Benchmark for Ag5IO6 (R-3c)

Lattice constant c: calculated: r²SCAN+rVV10 32.52 Å; optB88-vdW 32.85 Å; PBE+D3 32.81 Å; PBE 32.9 Å; optB86b-vdW 32.81 Å; HSE06+D3 32.25 Å; LDA 32.27 Å; PBEsol 32.58 Å; r²SCANh 32.42 Å; r²SCAN+D3 32.5 Å; revTPSS 33.07 Å; HSE06 32.44 Å; PBE0 32.43 Å; r²SCAN 32.56 Å | expt.: 32.147 Å (diffraction)
Band gap: calculated: r²SCAN 0.31 eV; r²SCANh, on the r²SCAN structure 0.96 eV; RPBE 0.15 eV; HSE06 1.12 eV; LC-ωPBE, on the r²SCAN structure 6.26 eV; DD-RSH-CAM with spin-orbit coupling, on the r²SCAN structure 1.61 eV; rVV10 0.00 eV; LDA 0.10 eV; HSEsol 1.11 eV; PBE 0.11 eV; rev-vdW-DF2 0.09 eV; G0W0 from r²SCAN, plus r²SCAN's shift by spin-orbit coupling, on the r²SCAN structure 1.12 eV; PBE0 1.82 eV; PBEsol 0.09 eV | expt.: 1.4 eV (optical)
Lattice constant a: calculated: LDA 5.74 Å; r²SCAN+D4 5.867 Å; r²SCAN 5.889 Å; BEEF-vdW 6.059 Å; HSE06 5.967 Å; RPBE 6.153 Å; revPBE+D3 5.886 Å; PBE 5.998 Å; PBE0 5.964 Å; vdW-DF2 6.181 Å; r²SCAN+D3 5.855 Å; PBEsol 5.833 Å; HSE06+D3 5.853 Å; vdW-DF-cx 5.841 Å | expt.: 5.937 Å (diffraction)